Simulation summary

RuPtGa2 (Fm-3m) / WC (remark: doubtful) / mean Fermi velocity 4.330 10⁵ m/s
W4Si3Ge5 (Imm2) / GGA-PBEsol / density of states within about 0.4 eV of the Fermi level 0.217 states/eV per atom / shear modulus (Hill average) 167.1 GPa / Young's modulus (Hill average) 394.4 GPa / highest zone-centre vibration of the computed cell 363.4 cm⁻¹ / energy of mixing from WSi2 and WGe2 in the I4/mmm structure 22.58 meV/atom / Poisson's ratio (Hill average) 0.180
KRb3Ag4Se4 (I4mm), strained +5.4% in shear between [001] and [110] / MACE-MPA-0 (machine-learned potential) (remark: without LO-TO splitting) / highest zone-center phonon 130 cm⁻¹
Ti2C (P-31m), fixed W2C cell / GGA-PBEsol (remark: doubtful) / resistivity from phonons at 300 K (in the basal plane) 265.0 μΩ cm / resistivity from phonons at 300 K (along c) 242.8 μΩ cm / electron-phonon coupling constant λ 2.396 / electrons' mean free path at 300 K 1.007 nm
Li2HfO3 (C2/m) / HSE / calculated band gap 6.4 eV
In2GaN3 (P-3m1), -1% biaxial strain in the (0001) plane / GFN1-xTB (tight binding) / energy relative to the unstrained cell 1.612 meV/atom / mean in-plane stress, positive in tension -2.076 GPa
LaRuGeSi2 (Fmm2) / HISS / calculated band gap 0.0 eV
KHI2 (P6_3/mmc) / r²SCAN / density 2.654 g/cm³ / mean distance to the nearest neighbour 2.321 Å / lattice constant a 5.451 Å / lattice constant c 14.29 Å / mean distance from I to its nearest neighbour 1.907 Å
Li2InGaSe4 (I-42m) / SevenNet-l3i5 (machine-learned potential) / bulk modulus 33 GPa
HfCu6Ga (P4/mmm) / DFT-LDA (remark: doubtful: it includes the strain energy of another functional's geometry) / formation energy 0.0 eV per atom
In2Ga5P3As4 (R3m), on the lattice of In2Al5P3As4 / GGA-PBEsol / calculated band gap 0.1 eV
GaAl2N3 (Imm2) / HSE / calculated smallest direct gap 4.598 eV; vs experimental value: GaAl2N3 (alloy, P63mc): band gap = 4.87 eV (film, optical transmittance and reflectance)
Sn5Pb4Si3 (P3m1) / PET-MAD-S 1.6 (machine-learned potential) / shear modulus (Hill average) 18.17 GPa / Young's modulus (Hill average) 47.71 GPa / elastic constant C11 67.83 GPa / elastic constant C12 31.29 GPa / elastic constant C13 26.23 GPa / elastic constant C33 78.78 GPa
Rh2CdCu3 (Cmmm), on the lattice of Rh2CdZn3 / r²SCAN / density of states within about 0.2 eV of the Fermi level 1.046 states/eV per atom
CoIrNi2Cu8 (I4/mmm) / DFT-LDA / density of states within about 0.4 eV of the Fermi level 0.827 states/eV per atom / largest spin moment on one atom 1.552 μB
CaZn4O5 (I4/mmm) / MACE-MPA-0 (machine-learned potential) / volume 11 Å³ per atom